| Compound | Symmetry | experiment | Method | Volume [Å³/atom] |
|---|---|---|---|---|
| Mn1 Si2 Zr1 | Pbam, No. 55 | Mn1 Si2 Zr1 (Immm): volume 14.72 Å³/atom (diffraction) | DFT-r2SCAN | 14.9 |